1. cubic potassium hexafluoroarsenate(V) (KAsF6) in F-43m: r²SCAN+rVV10 (remark: without LO-TO splitting) highest optical phonon frequency at Γ 686 1/cm [observed: KAsF6 (R-3): highest zone-centre phonon = 703 cm⁻¹ (powder, infrared absorption)]
2. orthorhombic IrSiP in Pmn2_1: r²SCAN (remark: without LO-TO splitting) highest optical phonon frequency at Γ 508 1/cm
3. NaAuTe2 in P4/mbm: r²SCAN+rVV10 (remark: without LO-TO splitting) highest optical phonon frequency at Γ 178 1/cm
4. rhombohedral Ge2PoI2 in R3m: r²SCAN+rVV10 (remark: without LO-TO splitting) highest optical phonon frequency at Γ 194 1/cm
5. rhombohedral Lu2TeS2 in R-3m: r²SCAN (remark: without LO-TO splitting) highest optical phonon frequency at Γ 258 1/cm
6. tetragonal hexalithium disilicate (Li6Si2O7) in P-42_1m: r²SCAN (remark: without LO-TO splitting) highest optical phonon frequency at Γ 1065 1/cm
7. hexagonal Ca10V6O25 in P-6: r²SCAN (remark: without LO-TO splitting) highest optical phonon frequency at Γ 956 1/cm
8. monoclinic Hf3SiO8 in Cm: r²SCAN (remark: without LO-TO splitting) highest optical phonon frequency at Γ 864 1/cm
9. LiPaP2 in P21/c: r²SCAN+rVV10 (remark: without LO-TO splitting) highest optical phonon frequency at Γ 500 1/cm
10. orthorhombic NaTlAg2Cl4 in Pmmm: r²SCAN (remark: without LO-TO splitting) highest optical phonon frequency at Γ 230 1/cm
11. rhombohedral CdSn2Br6 in R-3m: r²SCAN+rVV10 (remark: without LO-TO splitting) highest optical phonon frequency at Γ 185 1/cm
12. cubic Ba2LaAsO6 in Fm-3m: r²SCAN (remark: without LO-TO splitting) highest optical phonon frequency at Γ 737 1/cm
13. monoclinic Ba5Zr5Ge2S19 in P2_1: r²SCAN+rVV10 (remark: without LO-TO splitting) highest optical phonon frequency at Γ 446 1/cm
14. orthorhombic KBi(IO3)4 in P2_12_12: r²SCAN+rVV10 (remark: without LO-TO splitting) highest optical phonon frequency at Γ 801 1/cm
15. rhombohedral LuInF6 in R-3: r²SCAN (remark: without LO-TO splitting) highest optical phonon frequency at Γ 611 1/cm
16. trigonal mercuric telluride (HgTe) in P3_221: r²SCAN+D4 (remark: without LO-TO splitting) highest optical phonon frequency at Γ 174 1/cm [observed: HgTe (zinc blende, F-43m): highest zone-centre phonon = 116 cm⁻¹ (film, 1.5 K, resonant Raman scattering)]
17. monoclinic TiPN3 in Cc: r²SCAN (remark: without LO-TO splitting) highest optical phonon frequency at Γ 1108 1/cm
18. orthorhombic VCO4 in Cmm2: r²SCAN+D4 (remark: without LO-TO splitting) highest optical phonon frequency at Γ 1706 1/cm
19. orthorhombic CsPdTlAs2 in Cmcm: r²SCAN+rVV10 (remark: without LO-TO splitting) highest optical phonon frequency at Γ 285 1/cm
20. Li2Be(CN2)2 in I-42d: HSE06 (remark: without LO-TO splitting) highest optical phonon frequency at Γ 2318 1/cm
21. orthorhombic Ba(OH)F in Imm2: r²SCAN+rVV10 (remark: without LO-TO splitting) highest optical phonon frequency at Γ 3588 1/cm
22. trigonal K3NaBe2F8 in P-3m1: r²SCAN (remark: without LO-TO splitting) highest optical phonon frequency at Γ 941 1/cm
23. hexagonal LiCaAs in P6_3/mmc: r²SCAN+rVV10 (remark: without LO-TO splitting) highest optical phonon frequency at Γ 441 1/cm
24. Ag2MgI4 in I-42m: r²SCAN+rVV10 (remark: without LO-TO splitting) highest optical phonon frequency at Γ 259 1/cm
25. rhombohedral rubidium germanium trichloride (RbGeCl3) in R3c: r²SCAN+rVV10 (remark: without LO-TO splitting) highest optical phonon frequency at Γ 314 1/cm
26. natisite-type Na2TiGeO5: r²SCAN (remark: without LO-TO splitting) highest optical phonon frequency at Γ 868 1/cm
27. 2H-cadmium(II) iodide: r²SCAN (remark: without LO-TO splitting) highest optical phonon frequency at Γ 134 1/cm
28. tetragonal Li2GaAlSi2 in P-4m2: HSE06 (remark: without LO-TO splitting) highest optical phonon frequency at Γ 411 1/cm
29. monoclinic PdBrF in P2/c: r²SCAN+rVV10 (remark: without LO-TO splitting) highest optical phonon frequency at Γ 540 1/cm
30. cubic NiSi3P4 in P-43m: r²SCAN (remark: without LO-TO splitting) highest optical phonon frequency at Γ 505 1/cm
31. pyrochlore-type scandium pyrosilicate: r²SCAN (remark: without LO-TO splitting) highest optical phonon frequency at Γ 879 1/cm
32. K3AgSe2 in R-3c: r²SCAN+rVV10 (remark: without LO-TO splitting) highest optical phonon frequency at Γ 255 1/cm